Simulation summary

| crystal | symmetry | case | theory | calculated band gap [eV] | measured |
|---|---|---|---|---|---|
| 3R-niobium(IV) sulfide | - | - | HSEsol | 0.00 | NbS2 (P63/mmc): band gap 0 eV (a metal, no gap) |
| CrMoAu₁₀ | C2/m, no. 12 | - | HISS | 0.00 | - |
| LuSc₃S₃O₄ | Amm2, no. 38 | - | hybrid DFT (HSE06) | 2.68 | - |
| palmierite-type Ba₃Nb₂O₈ | R3̄m, no. 166 | -3% biaxial strain in the (10-10) plane, other dimensions held | DFT (LDA) | 4.51 | - |
| molybdenum monophosphide | Fm3̄m, no. 225 | - | hybrid DFT (HSE06) | 0.00 | MoP (P-6m2): band gap 0 eV (a metal, no gap) |
| WAl3 | Pm-3m | - | HISS+SOC | 0.00 | - |
| Ti₃Mo₃Ge₂Si | P6̄2m, no. 189 | +2% uniaxial strain along [0001], other dimensions held | hybrid DFT (HSE06) | 0.00 | - |
| MgZn5Se4Te2 | P3m1 | - | PBEsol+D3 | 0.80 | - |
| ordered Ga₀.₅Al₀.₅N | P4/mmm, no. 123 | +3% uniaxial strain along [100] | SCAN0 | 3.42 | - |
| YMnNiGe2 | F222 | - | BEEF-vdW | 0.00 | - |
| LiAgGa₂Se₄ | I4̄, no. 82 | - | DFT (LDA) | 1.20 | Li0.5Ag0.5GaSe2 (alloy, I-42d): band gap 2.2 eV |
| Mg₆ZrSn | Amm2, no. 38 | - | DFT-PBEsol | 0.00 | - |